Simulation summary

haydeeite (Cu₃Mg(OH)₆Cl₂) by r²SCAN+U -> formation energy -1.25 eV per atom
Na₂Ti₆O₁₃ (disodium hexatitanate) in C2/m by r²SCAN -> formation energy -3.16 eV per atom; vs measured: formation enthalpy -6320 kJ/mol, or -3.12 eV/atom (powder, 298.15 K, hydrofluoric acid solution calorimetry)
NaCl-type hafnium(IV) carbide by r²SCAN -> formation energy -1.09 eV per atom; vs measured: formation enthalpy -208 kJ/mol (NaCl-type)
Ag2ZrTeO6 in R-3 by r²SCAN -> formation energy -1.61 eV per atom
KRhAs in P4/nmm by rev-vdW-DF2 -> formation energy -0.51 eV per atom
BaMn₂Ru₄O₁₁ in C2/c by r²SCAN -> formation energy -1.65 eV per atom
BiZrO₄ in P1̄ by r²SCAN+rVV10 -> formation energy -2.44 eV per atom
CuMg₂GaSe₄ in I4̄2m by HSEsol -> formation energy -1.00 eV per atom